Simulation summary

| compound | symmetry | system | functional | remark | result | experiment |
|---|---|---|---|---|---|---|
| RuIrSi4 | No. 123 | - | PET-OMat-S (machine-learned potential) | - | elastic constant C44 53.49 GPa | - |
| 4H-ZnS | No. 186 | - | HSE06 | - | calculated band gap 3.44 eV | band gap 3.85 eV (4H) |
| InNbC2 | P63mc | - | PET-OMat-S+D3(BJ) (machine-learned potential) | - | shear modulus (Hill average) 39.72 GPa; Young's modulus (Hill average) 109.1 GPa; elastic constant C11 227.3 GPa; elastic constant C12 141.5 GPa; elastic constant C13 87.37 GPa; elastic constant C33 212.1 GPa | - |
| GaNbO4 | No. 26 | - | PBE | - | volume 12.7 Å³ per atom | GaNbO4 (C2): volume 12.59 Å³/atom (diffraction) |
| Mn3Al | No. 139 | constrained to the Mn3Ga lattice | r2SCAN | - | density of states within about 0.2 eV of the Fermi level 0.616 states/eV per atom; mean Fermi velocity 3.203 10⁵ m/s; spin polarisation near the Fermi level -60.16 %; largest spin moment on one atom 3.302 μB | - |
| CuAl3 | No. 221 | - | r2SCAN | - | bulk modulus 104 GPa | - |
| ordered Ta0.75Nb0.25N | No. 8 | - | SCAN | - | density of states within about 0.4 eV of the Fermi level 0.155 states/eV per atom | - |
| rhombohedral GeTe | - | -1.6% (0001) biaxial strain | PET-MAD-S 1.6 (machine-learned potential) | without LO-TO splitting | highest zone-center phonon frequency 156 cm⁻¹ | unstrained GeTe (rhombohedral, R3m): highest zone-centre phonon 123 cm⁻¹ (A1 mode, Raman) |
| ZrTa5C6 | P-3m1 | - | revTPSS | doubtful: it includes the strain energy of another functional's geometry | formation energy -0.80 eV per atom | - |
| GaAl2F9 | No. 123 | - | PBEsol | doubtful | volume 12.3 Å³ per atom | - |
| Cs2AgGaCl6 | No. 164 | uniaxial strain ε = +1.6% along [0001] | PBE+D3(BJ) | doubtful | hole mass (harmonic mean over directions) 4.197 m_e | - |
| SiO2 | No. 9 | - | PBEsol | - | mean electron effective mass 0.55 electron masses | SiO2 (amorphous): electron mass 0.5 m_e (film, tunnelling effective mass, thermally grown thin oxide, Fowler-Nordheim tunnelling) |